formula, symmetry, case, functional, remark, result, lab value
InGaAlSb3, #44, -, PBEsol, -, lattice constant a 4.424 Å; lattice constant b 4.431 Å; lattice constant c 18.83 Å; density 5.189 g/cm³; mean distance to the nearest neighbour 2.692 Å, -
CuFeV2O7, #5, -, SevenNet-l3i5 (machine-learned potential), -, volume 12.3 Å³/atom, -
ordered Ge0.625Si0.375, #156, at 2 GPa, HSE06, -, calculated band gap 0.83 eV, -
HfO2, P42/nmc, +3% biaxial strain in the (001) plane, AM05, doubtful, hole mass (harmonic mean over directions) 1.408 m_e, -
Er3Ni6As2P4, #71, -, PBE, -, lattice constant a 3.900 Å; lattice constant b 9.563 Å; lattice constant c 11.70 Å, -
dinickel germanide, #194, on the lattice of Ni2Si, PW91, -, net moment 0.00 μB/atom, -
PdNi6Cu2Sn3, #164, at 1.5 GPa, PBEsol, -, density of states within about 0.4 eV of the Fermi level 0.556 states/eV per atom, -
molybdenum(VI) sulfide, -, "isolated sheet, +0.75% uniaxial strain along a shortest lattice vector", PBE, "doubtful: the cells may differ in a second way, such as a distortion that only some of them made, so their differences needn't come from the stated change", hole mass (harmonic mean over directions) 4.876 m_e; energy relative to the unstrained cell -0.079 meV/atom, -
wurtzite gallium monophosphide, -, -, PBE, -, calculated band gap 1.27 eV, "GaP (P63mc): band gap = 2.19 eV (nanostructure, film, 10 K, photoluminescence excitation)"
SnO2, Pbca, -, PBEsol, -, density 6.552 g/cm³; mean distance to the nearest neighbour 2.053 Å; lattice constant a 5.496 Å; lattice constant b 9.658 Å; lattice constant c 5.756 Å; mean distance from the Sn site to its 6 nearest neighbours 2.070 Å, SnO2 (P42/mnm): density = 6.99 g/cm³
Al3P2Sb, P3m1, -, PET-OMAD-S (machine-learned potential), -, bulk modulus 69 GPa, -
CsAg3O2, #164, +1.6% biaxial strain in the (0001) plane, PBE, -, calculated smallest direct gap 1.478 eV, -
B2 AlPd, #221, -1.6% uniaxial strain along [110], PET-OMAD-S (machine-learned potential), -, lowest optical phonon at the zone centre (negative if imaginary) 229.0 cm⁻¹, -
ordered In0.75Ga0.25Se0.75S0.25, -, isolated sheet, PBE, -, mean electron mass 0.19 m_e, -
wurtzite-derived β-copper(I) gallium oxide, -, -, PBEsol, -, elastic Debye temperature 350.8 K, -
CuZnO2, #166, -, SevenNet-l3i5 (machine-learned potential), -, lowest optical phonon at the zone centre (negative if imaginary) -109.9 cm⁻¹, -